Simulation summary

formula & symmetry & case & lab value & theory & computed bandgap energy [eV] \\
\hline
SnGe4S4Se & R3m & - & - & rev-vdW-DF2 & 0.3 \\
ordered W$_{0.5}$Mo$_{0.5}$Se$_2$ & No. 187 & - & W0.5Mo0.5Se2 (monolayer, P63/mmc): optical gap = 1.57 eV (monolayer, 300 K, photoluminescence) & GW (G₀W₀@PBEsol) & 1.2 \\
MnCdCl$_4$ & - & 2D form & - & hybrid DFT (HSE06) & 4.6 \\
high quartz (silica) & - & external pressure of 4 GPa & SiO2 (amorphous, fused silica) at ambient pressure: band gap = 8.9 eV & PBE0@PBE & 8.4 \\
L10 ZnPd & No. 123 & lattice fixed to that of FePd & - & DFT (PBE) & 0.0 \\
Nb$_3$VC$_2$N$_2$ & No. 8 & +2% axial strain along [001] at fixed cross-section & - & DFT (r2SCAN) & 0.0 \\
elpasolite Cs2LiLaCl6 & Fm-3m & at 2 GPa & - & PBEsol+D3(BJ) & 4.8 \\
Tl2ZnTiS4 & C2/m & +1.5% shear strain between [100] and [010] & - & DFT (PBE) & 0.4 \\
ZrCo6Ge6 & P6/mmm & +2% biaxial strain in the (0001) plane & - & r²SCAN+rVV10 & 0.0 \\
germanium dioxide (GeO$_2$) & No. 15 & - & GeO2 (rutile, P42/mnm): band gap = 4.68 eV & DFT (LDA) & 3.2 \\
InGa7Te8 & P3m1 & - & - & HSE06@PBE & 0.7 \\
tetragonal ordered Ba$_{0.5}$Sr$_{0.5}$HfO$_3$ & P4/mmm & - & - & mBJ & 5.2 \\
MgBi2Se4 & - & sheet, on the lattice of MgIn2Se4 & - & WC & 0.4 \\
Al$_2$NP & No. 156 & +1.5% biaxial strain parallel to (0001) & - & HSE06+D3(BJ) & 0.3 \\
Ti$_2$RuIrO$_8$ & No. 35 & uniaxial strain ε = -2% along [010] & - & DFT (LDA) & 0.0 \\
ordered Mg$_{0.25}$Zn$_{0.75}$O & No. 7 & - & Mg0.25Zn0.75O (alloy, P63mc): band gap = 3.83 eV (film, optical absorption) & HSE06@PBE & 3.2 \\